First-principles data

formula	symmetry	system	functional	average volume per atom [Å³/atom]	measured
trigonal ZnHgTe₂	P3m1, trigonal	-	PET-OMAD-S (machine-learned potential)	31.2	-
rhombohedral SnGe₃Si₆	R3m, rhombohedral	(0001) in-plane biaxial strain of -1.2%	GFN1-xTB (tight binding)	23.2	-
rhombohedral MgHfO₃	R32, rhombohedral	-	PBEsol	12.1	-
In2PbBr2I2	C2/m	-	r2SCAN	39.1	-
tetragonal RbMg₄Sb₃	P4/mmm, tetragonal	-	vdW-DF2	33.3	-
Al6AsSb5	P3m1	-	r2SCAN	28.4	-
Sc3BrCl2I6	Cm	-	HSE06+D3(BJ)	39.4	-
monoclinic SrVP₂O₈	C2/m, monoclinic	-	r²SCAN+D3(BJ)-ATM	12.5	-
YAlO3	R32	-	r2SCAN	11.4	YAlO3 (P63/mmc): volume 12.34 Å³/atom (diffraction)
CdGeP₂ chalcopyrite	-	(001) in-plane biaxial strain of -1%	PET-OMat-S (machine-learned potential)	22.9	unstrained CdGeP2 (I-42d): volume 22.15 Å³/atom (diffraction)
orthorhombic Sr₄SeTe₃	Cmmm, orthorhombic	-	HSE06	35.8	-
orthorhombic ScIrGa₂	Cmcm, orthorhombic	uniaxially strained by +1.5% along [010]	vdW-DF2	18.5	-
TaTe2H	R3m	-	rVV10	21.4	-
tetragonal Pt₂CoAl₃	P4/mmm, tetragonal	uniaxially strained by -0.75% along [110]	HISS	13.1	-
trigonal GaB₂P₃	P3m1, trigonal	at p = 8 GPa	LDA	13.1	-
monoclinic LiBO₂	C2/c, monoclinic	-	rVV10	9.9	LiBO2 (P21/c): volume 9.26 Å³/atom (diffraction)
trigonal La₂O₂Se	P-3m1, trigonal	-	LDA	19.7	volume 20.44 Å³/atom (diffraction)
cubic HfPdAgAl	F-43m, cubic	-	LDA	16.2	-
tetragonal BaAg₂Sn₂	I4/mmm, tetragonal	-	optB88-vdW	28.5	volume 26.26 Å³/atom (diffraction)
In5Cu	P-3m1	-	r2SCAN	23.6	-
tetragonal Rb₂PdF₅	P4/mmm, tetragonal	-	rev-vdW-DF2	19.6	-
SrGaPO	P3m1	-	r2SCAN	19.7	-
rhombohedral MgCd₃S₂Se₂	R-3m, rhombohedral	-	SOGGA	20.3	-
rhombohedral Hf₃Al₂B₄	R32, rhombohedral	-	r2SCAN	12.4	-